Calculated properties

HSE06@PBE gives ordered Ge0.4Si0.6C (space group P3m1) (+3% biaxial strain in the (0001) plane, other dimensions held) a calculated minimum direct band gap of 4.135 eV.
HSE06 gives rhombohedral BiFeO3 (space group R3c) a calculated minimum direct band gap of 3.345 eV and a largest local magnetic moment (spin contribution) of 4.130 μ_B. Experimentally, it has an ordered moment of 3.9 μB (for Fe, give or take 0.2, including the spin that spreads onto neighbouring oxygen, at 5 K, by inelastic neutron scattering, on a single crystal).
HSE06@PBE predicts that PbFCl-type BiOBr has a calculated minimum direct band gap of 3.269 eV. As measured, it has a smallest direct gap of 3.0 eV (293 K, optical absorption).
r²SCAN gives CsSrBr3 (space group P1) a calculated minimum direct band gap of 5.072 eV.
r²SCAN+D3(BJ) gives ordered H2Mg0.5Cd0.5O2 (space group C2/m) a calculated minimum direct band gap of 3.640 eV.
r²SCAN predicts that InAlSb2 (space group R3m) (-1% uniaxial strain along [0001]) has a calculated minimum direct band gap of 0.714 eV.
LDA gives ordered Zr0.5Ti0.5O2 (space group Cmmm) (+3% uniaxial strain along [001]) a calculated minimum direct band gap of 2.248 eV. In the lab, unstrained Zr0.5Ti0.5O2 (alloy, Pbcn) shows a band gap of 3.65 eV (diffuse reflectance at room temperature).
LDA gives ScB2N3 (space group Cm) (+1% biaxial strain in the (001) plane) a calculated minimum direct band gap of 0.686 eV.
HSE06 gives cristobalite-like GeSe2 (space group I-42d) (-1.6% uniaxial strain along [100]) a calculated minimum direct band gap of 2.457 eV. In the lab, unstrained GeSe2 (P21/c) shows a band gap of 2.5 eV (crystalline).
SCAN gives wurtzite CdSe a calculated minimum direct band gap of 0.979 eV. As measured, it has a band gap of 1.74 eV (300 K).
PBEsol predicts that KAlF4 (space group I-4m2) (on the lattice of KGaF4) has a calculated minimum direct band gap of 6.372 eV.
GW (G0W0 from PBE) gives AlPS2Te2 (space group C2) a calculated minimum direct band gap of 1.406 eV.
PBEsol gives a sheet of ordered TiS0.5Se1.5 a calculated minimum direct band gap of 0.376 eV.
HSE06@PBE gives AgInClBr (space group Amm2) (-1.5% uniaxial strain along [100]) a calculated minimum direct band gap of 2.672 eV.
HSE06@PBE gives LaSiGeTaO8 (space group I-4m2) (-0.75% biaxial strain in the (100) plane) a calculated minimum direct band gap of 5.195 eV.
HSEsol gives α-GaPO4 a calculated minimum direct band gap of 6.849 eV. As measured, GaPO4 (P3121) has a band gap of 7.1 eV.